Calculated properties

Calculations on Pd with PET-OMat-S (machine-learned potential) yield a volume per atom of 15 Å^3/atom. Experiment gives Pd (Fm-3m) a volume of 14.71 Å³/atom (diffraction). Calculations on HgMgS2 (space group P63mc) with PBEsol yield a volume per atom of 24 Å^3/atom. Calculations on ordered Zn0.5Cd0.5TiCSe (space group No. 25) ((2,2) superlattice) with LDA yield a volume per atom of 18 Å^3/atom. Calculations on ordered TaTiSi1.5Ge0.5 (space group No. 25) ((2,2) superlattice) with PET-MAD-S 1.6 (machine-learned potential) yield a volume per atom of 15 Å^3/atom.